{"compound": "InGa3PSb3", "space_group": "Amm2", "system": "+3% biaxial strain in the (100) plane", "method": "GGA-PBEsol", "optical reflectance for 589 nm light [%]": 42.46, "refractive index at 589 nm": 4.073, "Im(ñ) at 589 nm": 1.606, "refractive index at 193 nm": 0.741, "Im(ñ) at 193 nm": 2.179}
{"compound": "MnAu9Co2", "space_group": "P4/mmm", "method": "PET-OMat-S (machine-learned potential)", "bulk modulus B [GPa]": 127}
{"compound": "PdNi5", "space_group": "C2/m", "system": "no spin", "method": "r²SCAN", "calculated band gap [eV]": 0.0}
{"compound": "Ti3NbRu3Co", "space_group": "P4mm", "method": "r²SCAN", "volume per atom [A^3/atom]": 15}
{"compound": "Rb2Sc2As2S", "space_group": "I4/mmm", "method": "r²SCAN", "ρ [g/cm^3]": 3.599, "average nearest-neighbour interatomic distance [Å]": 2.809, "length of lattice vector a [Å]": 4.828, "c-axis lattice parameter [Å]": 17.53, "avg. NN distance at the As site (4 neighbors) [Å]": 2.977}
{"compound": "TiZnIn2", "space_group": "P4/mmm", "method": "r²SCAN", "Θ_D (elastic) [K]": 334.7}
{"compound": "WRh3", "space_group": "P63/mmc", "method": "GGA-PBEsol", "formation enthalpy [eV per atom]": -0.3}
{"compound": "Sn2HfF8", "space_group": "C2/m", "system": "(001) in-plane biaxial strain of +0.75%", "method": "GW (G0W0@HSE06)", "calculated band gap [eV]": 6.9}
{"compound": "Cu2CdSiS2Se2", "space_group": "Fmm2", "method": "OFR2", "CBM effective mass [m_0]": 0.15}
{"compound": "SnGeTe4", "space_group": "P-42c", "method": "r²SCAN", "remark": "doubtful: it relaxed to a cell whose proportions differ from the given one's by over 8%", "bulk modulus B [GPa]": 17}
{"compound": "Cu2GeS3", "space_group": "Imm2", "method": "LDA", "remark": "doubtful: it includes the strain energy of another functional's geometry", "formation enthalpy [eV per atom]": -0.4, "experiment": "Cu2GeS3 (Cc): formation enthalpy -214 kJ/mol, or -0.369 eV per atom (by electromotive force measurements)"}
{"compound": "C4H6N4O3S2", "space_group": "P-1", "system": "at 4 GPa", "method": "rVV10", "CBM effective mass [m_0]": 2.36}